Computed values

compound & symmetry & system & measured & theory & remark & result \\
\hline
NbVO$_5$ & Pnma & - & - & AM05 & - & calculated largest gap near E$_F$ 1.904 eV; calculated ε(lowest unoccupied) − ε(highest occupied) 1.904 eV \\
Mg$_3$Cd$_3$S$_2$Se$_4$ & P3m1 & neutral Se interstitial ($\mathrm{Se_{i}}$), 36-atom supercell & - & LAK & - & calculated largest gap near E$_F$ 1.889 eV; calculated ε(lowest unoccupied) − ε(highest occupied) 1.889 eV \\
Gd$_2$Si$_2$O$_7$ & C2/m & - & - & DD-PBE0 & - & calculated largest gap near E$_F$ 7.500 eV; calculated ε(lowest unoccupied) − ε(highest occupied) 7.500 eV; largest local spin magnetic moment μ$_{spin}$ 6.934 μB \\
Cd6S2Se3Te & P31m & neutral S-on-Se antisite, 36-atom cell & - & HSE06 & - & calculated largest gap near E$_F$ 1.821 eV; calculated ε(lowest unoccupied) − ε(highest occupied) 1.821 eV \\
In6AlP6Sb & R3m & neutral In vacancy (site 3 of 6), 42-atom cell & - & LDA & - & calculated largest gap near E$_F$ 0.287 eV; calculated ε(lowest unoccupied) − ε(highest occupied) 0.000 eV \\
ZrTiFe2Ir2Al2 & P-4m2 & - & - & r2SCAN & - & calculated largest gap near E$_F$ 0.551 eV; calculated ε(lowest unoccupied) − ε(highest occupied) 0.551 eV \\
In4Se3S & Pm & - & - & GW (G0W0 from r2SCAN) & - & calculated largest gap near E$_F$ 1.385 eV; calculated ε(lowest unoccupied) − ε(highest occupied) 1.385 eV \\
GaAl$_5$As$_4$Sb$_2$ & P2 & - & - & HSE06 & - & calculated largest gap near E$_F$ 1.429 eV; calculated ε(lowest unoccupied) − ε(highest occupied) 1.429 eV \\
PbZnTe$_2$ & - & neutral vacancy on the Te sublattice ($\mathrm{V_{Te}}$) (next to 3 Pb) in a sheet, 36-atom supercell & - & HSE06 & - & calculated largest gap near E$_F$ 0.845 eV; calculated ε(lowest unoccupied) − ε(highest occupied) 0.845 eV \\
SrB$_{2}$F$_{8}$ & #12 & boron-site zinc, 1 in 8 & - & PBEsol & - & calculated largest gap near E$_F$ 6.921 eV; calculated ε(lowest unoccupied) − ε(highest occupied) 0.023 eV \\
Mg2CdZn5O8 & P3m1 & neutral Zn vacancy (site 1 of 5), 64-atom cell & - & r2SCAN-L & doubtful: the moment doesn't fit the electron count, so bands are partly filled on this k-mesh & calculated largest gap near E$_F$ 0.345 eV; calculated ε(lowest unoccupied) − ε(highest occupied) 0.000 eV \\
SrRu2O6 & P-31m & - & band gap 0.4 eV (single crystal, 10 K, Ru L3 RIXS) & B3LYP & doubtful & calculated largest gap near E$_F$ 0.651 eV \\